DFT-PBEsol predicts that monoclinic Si₅GeN₈ (space group Pm) (uniaxial strain ∥ [010]: +2.4%, transverse dimensions constant) has a hole eff. mass (directional harmonic avg.) of 1.028 m_0, an elastic strain energy of 9.377 meV/atom and a uniaxial tensile stress (negative in compression) of 11.50 GPa.
rev-vdW-DF2 gives ZrTi3O8 (space group C222) (+1.5% uniaxial strain along [010]) a conduction-band effective mass of 0.68 m_0.
HSE03 gives trigonal In₂PAs (space group P3m1) a computed band-gap energy of 0.83 eV.
DFT-PBEsol gives hexagonal YSeH (space group P6̄m2) a unit-cell parameter a of 3.789 Å, a cell parameter along the c axis of 3.846 Å, a mass per unit volume of 5.865 g/cm³, a mean NN distance of 2.429 Å, a shortest bond length from H to its first coordination sphere of 2.188 Å and a longest H–neighbour distance in the first coordination sphere of 2.188 Å. Measurements on it find a = 3.833 Å.
DFT-PBEsol predicts that Pd4Ni2Si3 (space group Amm2) has a unit-cell parameter a of 3.458 Å, a lattice parameter b of 10.61 Å, a cell parameter along the c axis of 6.305 Å, a mass per unit volume of 9.005 g/cm³ and a mean NN distance of 2.362 Å.
DFT-PBE predicts that InGa2SbN4 (space group P-42m) has a formation energy from the elements of 0.16 eV/atom.
AM05 predicts that tetragonal Co₂ZrSi₂ (space group I4/mmm) (remark: doubtful: it includes the strain energy of another functional's geometry) has a formation energy from the elements of -0.91 eV/atom.
DFT-PBE gives hexagonal La2O3 (space group P-3m1) (-1% uniaxial strain along [0001]) (remark: without LO-TO splitting) a highest optical phonon frequency at Γ of 429 1/cm. In experiments on unstrained La2O3 (P-3m1), the highest zone-centre phonon is 408 cm⁻¹ (single crystal, Raman spectroscopy).
DFT-PBEsol gives MgZnO2 (space group P3m1) (remark: without LO-TO splitting) a highest optical phonon frequency at Γ of 635 1/cm.
MACE-MPA-0 (machine-learned potential) gives monoclinic Ta₃NbTi₂C₆ (space group C2) a K_0 of 328 GPa.
DFT (LDA) gives monoclinic HfTiSe₄ (space group Pc) a formation energy from the elements of -1.11 eV/atom.
SCAN predicts that monoclinic Hf₂ZrTiN₄ (space group P2/m) has an electronic DOS in a window of about ±0.2 eV centered on the Fermi energy of 0.343 states/eV per atom.
DFT (LDA) gives orthorhombic CaMgCo₂Al₈ (space group Cmmm) (under biaxial strain of +2% in the (001) plane) an electronic DOS in a window of about ±0.4 eV centered on the Fermi energy of 0.278 states/eV per atom, an elastic strain energy of 5.534 meV/atom and a mean in-plane normal stress in the tension-positive convention of 2.572 GPa.
MACE-MPA-0+D3(BJ) (machine-learned potential) gives cubic argentous oxide (space group Pn3̄m) (shear strain of +2.4% between the [001] and [110] directions) a softest optical mode frequency at q = 0 (negative if unstable) of 26.91 1/cm.
DFT-PBEsol gives tetragonal Li₂SrSnS₄ (space group I4̄2m) a static dielectric constant of 10.7.
DFT-PBEsol gives orthorhombic MnFe₃ (space group Cmmm) (remark: doubtful; without LO-TO splitting) a highest optical phonon frequency at Γ of 278 1/cm.